Computed values

PBEsol run on Ga3AlN4 [Pm], at 15 GPa finished: theoretical smallest direct gap = 2.852 eV [measured: Ga3AlN4 (alloy, P63mc): band gap 3.95 eV (film, 106 nm, 300 K, spectroscopic ellipsometry)]
WC run on Au3Zn [Pm-3m, cubic] finished: density of states within about 0.2 eV of the Fermi level = 0.320 states/eV per atom, mean Fermi velocity = 9.836 10⁵ m/s
HSE06@PBE run on Sn4S3Se, sheet, +0.75% biaxial strain in its plane finished: theoretical smallest direct gap = 1.418 eV
PBEsol run on Be12Ni [I4/mmm] finished: volume = 8.1 Å³/atom
PET-MAD-S 1.6+D3(BJ) (machine-learned potential) run on YSc2GaN4 [R3m] finished: bulk modulus = 195 GPa
PBE run on Na2YTe2F [Cmmm, orthorhombic] finished: lowest optical phonon at the zone centre (negative if imaginary) = 31.37 cm⁻¹
GW (G0W0@PBE) run on CaMgTe2 [P3m1, trigonal], +3.6% biaxial strain in the (0001) plane finished: theoretical smallest direct gap = 3.038 eV
PBE run on TaNbP2 [Pmm2, orthorhombic] (remark: doubtful) finished: mean Fermi velocity = 3.500 10⁵ m/s
HSE06@PBE run on molybdenum(VI) oxide, two-dimensional crystal, +2.25% biaxial strain in its plane finished: ionization potential = 9.73 eV
PBE+D3(BJ) run on WSTe [R3m, rhombohedral] finished: volume = 19.9 Å³/atom
HSEsol run on ScInSb2S6, two-dimensional crystal (remark: doubtful) finished: ionization potential = 6.10 eV
PET-OMat-S (machine-learned potential) run on W4NbC5 [I4/mmm] finished: formation energy = 0.09 eV/atom
TPSS run on Ca2HfRuO6 [C2/m] finished: density of states within about 0.2 eV of the Fermi level = 0.296 states/eV per atom, spin polarisation near the Fermi level = -99.97 %, largest spin moment on one atom = 1.413 μB
PBEsol run on bismuth phosphide [F-43m, cubic] finished: density of states within about 0.2 eV of the Fermi level = 0.455 states/eV per atom, energy relative to the R3m structure = 353.7 meV/atom
PBEsol run on In2Ga3Al3N8 [Cm, monoclinic] finished: electron effective mass = 0.17 m_e
PBEsol run on ZrTi2NiSi4 [Pm, monoclinic] finished: density of states within about 0.2 eV of the Fermi level = 0.579 states/eV per atom